PBEsol run on Ag3FSSe2Te (space group Cm, No. 8) finished: average volume per atom = 24.6 Å³ per atom
r2SCAN run on RhPt5 (space group Cmmm) finished: average volume per atom = 15.0 Å³ per atom
HSEsol run on CsI2Br (space group Pnma), (001) surface, 4.8 Å film (remark: doubtful: it includes the strain energy of another functional's geometry) finished: γ_surf = 0.08 J/m2
mTASK run on IrSnSe (space group P21/c) finished: harmonic mean of the directional hole effective masses = 0.331 m₀
r²SCAN+rVV10 run on CoFe6Ni2Pd3 (space group P4mm, No. 99), Cu substitutional on Pd (Cu_Pd) (site 3 of 3), dopant: Cu, 8.33% finished: density of states N(E) averaged over approximately E_F ± 0.4 eV = 0.659 states/eV per atom, electron spin polarization in an energy window around E_F = -60.90 %, net spin magnetic moment per cell = 90.05 Bohr magnetons, largest single-site spin moment (m_max) = 3.215 Bohr magnetons
optB86b-vdW run on Ge3SSe4Sn2 (space group Cm, No. 8) finished: average volume per atom = 24.2 Å³ per atom
PBEsol+DMFT run on CaFeSn3 (space group I4mm), (100) surface, 9.4 Å film finished: largest instantaneous d-shell moment m_inst = 2.084 Bohr magnetons, quasiparticle mass enhancement 1/Z = 2.134
MACE-MPA-0 (machine-learned potential) run on La3MnGa3Ge2 (space group P-62m) (remark: not the ground state) finished: bulk modulus B_0 = 52 GPa
r2SCAN run on As3PS2Sc6 (space group C2/m, No. 12) finished: density of states N(E) averaged over approximately E_F ± 0.4 eV = 0.297 states/eV per atom
PBEsol run on CaLa3Se4 (space group Cmmm, No. 65), neutral Se vacancy (V_Se) (next to 1 Ca and 5 La), relative to the pure elements, supercell of 32 atoms finished: energy of formation = 4.59 eV
HSE06 run on CaPd6Ta (space group P4/mmm, No. 123), Cu substitutional on Pd (Cu_Pd) (next to 4 Ca and 8 Pd), on 1 of 24 sublattice sites (remark: doubtful) finished: substitution energy E_sub = 0.88 eV
r²SCAN+rVV10 run on Cd2Mg2O7Zn3 (space group R3m, No. 160), neutral Mg vacancy (V_Mg) (site 1 of 2), supercell of 42 atoms (remark: doubtful: the moment doesn't fit the electron count, so bands are partly filled on this k-mesh) finished: net spin magnetic moment per cell = 1.878 Bohr magnetons, largest single-site spin moment (m_max) = 0.324 Bohr magnetons
MS-PBEl run on Ba2Cl6Sr (space group Immm, No. 71), (100) face, thickness t = 10.1 Å finished: ionization potential = 6.32 eV
PBEsol run on PdPbF6 (space group R-3m) finished: electron effective mass = 0.66 m₀
HSE06 run on TiNb4C4 (space group I4/m), (001) surface, 4.4 Å film finished: calculated band gap E_g = 0.00 eV
HSE06 run on L12 CoPt3, (111) face, thickness t = 4.4 Å (remark: doubtful: it includes the strain energy of another functional's geometry) finished: γ_surf = 1.71 J/m2
mBEEF run on Eu2O2S (space group P-3m1, No. 164) finished: calculated band gap E_g = 0.00 eV
PBEsol run on PtAu5Zn2 (space group Pm), close pair (remark: doubtful) finished: pair interaction energy E_int (negative values indicate attraction) = -0.139 eV
r²SCAN+D3(BJ) run on BaSbO2Cl (space group Cmcm), (100) surface, 11.6 Å film finished: ionization potential = 4.94 eV
r²SCAN+D3(BJ)-ATM run on Ca2VO3 (space group Immm), N substituting for O (site 1 of 2), 1 in 24 finished: substitution energy E_sub = 3.72 eV
LDA run on Ag6O8Zn (space group Fm-3m, No. 225) (remark: doubtful: it includes the strain energy of another functional's geometry) finished: E_f = -0.49 eV per atom
r2SCAN run on Zr5TiZn4 (space group P4/mmm), (110) surface, 4.6 Å film finished: density of states N(E) averaged over approximately E_F ± 0.2 eV = 0.870 states/eV per atom
r2SCAN run on Cu2LaSbSn (space group P4/nmm, No. 129) finished: cell parameter a = 4.476 Å, c = 10.75 Å, theoretical density = 7.811 g/cm3, average nearest-neighbor distance = 2.751 Å, minimum atomic pair distance r_min = 2.530 Å
HSE06 run on Cu2HfSe2Te (space group C2/m, No. 12), (110) face, thickness t = 7.7 Å finished: calculated E_g (direct) = 2.046 eV
r2SCAN run on AlN2SiTi4 (space group P-6m2, No. 187), (11-20) face, thickness t = 7.4 Å finished: density of states N(E) averaged over approximately E_F ± 0.2 eV = 0.587 states/eV per atom
r2SCAN run on HgZn4SeTe4 (space group Cm) finished: average volume per atom = 28.5 Å³ per atom
HSE06+D3 run on BiBrSe (space group P3m1, No. 156), two-dimensional crystal, 2-layer finished: calculated E_g (direct) = 2.085 eV, harmonic mean of the directional hole effective masses = 1.121 m₀ [measured: BiBrSe (Pnma): smallest direct gap 1.54 eV (film, room-temperature photoluminescence peak)]
r²SCAN+D3(BJ)+SOC run on BaN3W (space group C2/m, No. 12), (010) face, thickness t = 5.8 Å finished: calculated band gap E_g = 0.98 eV
PBEsol run on AlPt2Ti, (110) slab, thickness ≈ 8 Å, In substituted for the outermost Al finished: density of states N(E) averaged over approximately E_F ± 0.2 eV = 0.837 states/eV per atom, electron spin polarization in an energy window around E_F = 2.73 %, largest single-site spin moment (m_max) = 0.192 Bohr magnetons
optB86b-vdW run on NbS2Se6W3 (space group Imm2, No. 44), neutral W vacancy (V_W) (next to 6 Se), supercell of 24 atoms finished: density of states N(E) averaged over approximately E_F ± 0.4 eV = 0.468 states/eV per atom
MS0 run on Ge2TaV2 (space group P4/mbm, No. 127) finished: density of states N(E) averaged over approximately E_F ± 0.4 eV = 0.665 states/eV per atom
r2SCAN run on Co2AgCu (space group R-3m), (11-20) surface, 5.2 Å film finished: average nearest-neighbor distance = 2.428 Å, geometric slab thickness excluding atomic radii = 4.411 Å, minimum atomic pair distance r_min = 2.330 Å